Calculated properties

Task: estimate the MACE-MPA-0 (machine-learned potential) result for Ta8SiGe3 in P422.
Answer: bulk elastic modulus 243 GPa

Q: What does SevenNet-l3i5 (machine-learned potential) give for Zr2Ni2Ga in Cmmm?
A: The E_f is -0.6 eV/atom.

Q: What does PBEsol give for La3ScSe4O4 in C2?
A: The E_f is -2.5 eV/atom.

Q: What does PBEsol+DMFT give for Sr2CoO2Cl2 in I4/mmm, No. 139?
A: The calculated band-gap energy is 3.3 eV.

Task: estimate the BEEF-vdW result for Zr2VMo in Fm-3m (remark: not the ground state).
Answer: single-crystal elastic constant C12 93.31 GPa, single-crystal elastic constant C44 34.71 GPa, largest local spin magnetic moment μ_spin 2.096 μ_B, Poisson's ratio (Hill) 0.357, polycrystalline longitudinal sound velocity 4.973 km/s and transverse elastic wave velocity in the polycrystal 2.342 km/s

Task: estimate the rVV10 result for HfZrTiS6 in P3m1 (+1.5% uniaxial strain along [11-20]) (remark: doubtful: the cells may differ in a second way, such as a distortion that only some of them made, so their differences needn't come from the stated change).
Answer: lowest optical phonon frequency at Γ (imaginary shown as negative) -42.19 cm⁻¹

Task: estimate the PBEsol result for Hf4Cr in I4/m (at 6 GPa).
Answer: volume 18 Å³ per atom

Q: What does r2SCAN give for Rb2TeSOF4 in Cm (remark: doubtful)?
A: The directionally averaged hole effective mass (harmonic mean) is 7.864 mₑ.

Task: estimate the r2SCAN result for MnCo2Sn in P4/mmm, No. 123.
Answer: density of states within about 0.4 eV of the Fermi energy 0.734 states/eV per atom, spin polarization around the Fermi energy -11.74 % and largest local spin magnetic moment μ_spin 3.489 μ_B
When MnCo2Sn (L2_1, Fm-3m) is measured, the ordered moment is 3.6 μB (for Mn).

Task: estimate the AM05 result for Ta4MoPd in P4/mmm, No. 123.
Answer: E_f -0.1 eV/atom

Q: What does HSE06 give for YPt3P in P4mm (-1% biaxial strain in the (001) plane)?
A: The calculated band-gap energy is 0.0 eV.

Q: What does HSE06 give for PtCoNi2Si2 in P4mm, No. 99?
A: The Hill-averaged shear modulus GH is 75.64 GPa, the aggregate Young's modulus Y (VRH) is 204.5 GPa, the single-crystal elastic constant C11 is 280.8 GPa, the single-crystal elastic constant C12 is 210.3 GPa, the single-crystal elastic constant C13 is 172.8 GPa and the single-crystal elastic constant C33 is 407.6 GPa.

Task: estimate the PBEsol result for GaAs2 in Pa-3, No. 205 (remark: doubtful).
Answer: density of states within about 0.4 eV of the Fermi energy 0.540 states/eV per atom

Task: estimate the LDA result for ZrRuTe in F-43m, No. 216 (remark: without LO-TO splitting).
Answer: top zone-centre optical mode 221 cm⁻¹

Q: What does r2SCAN+D3(BJ)-ATM give for Ra3Sr2CaSe3Te3 in Cm, No. 8?
A: The directionally averaged hole effective mass (harmonic mean) is 0.495 mₑ.

Task: estimate the PBEsol result for Hf3InN in Pm-3m.
Answer: Hill-averaged shear modulus GH 13.95 GPa, aggregate Young's modulus Y (VRH) 40.65 GPa, single-crystal elastic constant C11 165.8 GPa, single-crystal elastic constant C12 154.0 GPa, single-crystal elastic constant C44 24.55 GPa and Poisson's ratio (Hill) 0.457

Q: What does r2SCAN give for Ti8Hg in I4/mmm, No. 139?
A: The ρ_calc is 6.149 g/cm^3, the mean NN distance is 2.842 Å, the length of lattice vector a is 8.849 Å, the cell length c is 4.025 Å and the mean bond length between the Ti site and its 14 nearest neighbours is 3.069 Å.

Task: estimate the r2SCAN result for HfReSn2S8 in C2/m, No. 12.
Answer: mean bond length between the Hf site and its 6 nearest neighbours 2.548 Å

Q: What does PBEsol give for HfZr3C4 in Pm-3m?
A: The polycrystalline longitudinal sound velocity is 7.601 km/s, the transverse elastic wave velocity in the polycrystal is 4.621 km/s and the θD from the mean sound velocity is 653.1 K.

Task: estimate the PBEsol result for Mg4SSe3 in Pm-3m, No. 221 (P = 3 GPa).
Answer: calculated band-gap energy 2.0 eV

Task: estimate the HISS+SOC result for Cd2PtAg in P4/mmm.
Answer: density of states within about 0.2 eV of the Fermi energy 0.251 states/eV per atom

Q: What does AM05 give for HgIn2Te3Se in Cm, No. 8?
A: The volume is 34 Å³ per atom.

Q: What does LDA give for Cu2MgSiS3Te in Cm?
A: The volume is 20 Å³ per atom.

Q: What does PET-OMAD-S (machine-learned potential) give for HfS2 in Fd-3m (remark: without LO-TO splitting)?
A: The top zone-centre optical mode is 326 cm⁻¹.
When HfS2 (P-3m1) is measured, the highest zone-centre phonon is 336 cm⁻¹ (single crystal, Raman scattering).

Task: estimate the HSEsol result for Ga5P4Sb in Cm, No. 8.
Answer: calculated band-gap energy 1.4 eV

Q: What does HSE06 give for Al2AsSb in P-4m2, No. 115 (+2.4% (001) biaxial strain, out-of-plane dimension fixed)?
A: The calculated band-gap energy is 1.3 eV.

Task: estimate the r2SCAN result for Pb4CdSnS6 in P-3m1, No. 164 (remark: without LO-TO splitting).
Answer: top zone-centre optical mode 245 cm⁻¹

Task: estimate the HSE06+D3(BJ) result for α-AuO2F6 (P = 1 GPa).
Answer: calculated band-gap energy 2.1 eV

Task: estimate the MACE-MPA-0 (machine-learned potential) result for Be2Si2PSb3 in C2, No. 5 (remark: without LO-TO splitting).
Answer: top zone-centre optical mode 519 cm⁻¹

Q: What does LDA give for Bi2O2Te in I4/mmm, No. 139?
A: The volume is 19 Å³ per atom.

Q: What does r2SCAN give for MgGe2S2Se in I4/mmm, No. 139?
A: The calculated band-gap energy is 0.7 eV.

Task: estimate the r2SCAN+rVV10 result for Mg2Sc2Cu in I4/mmm, No. 139.
Answer: E_f -0.1 eV/atom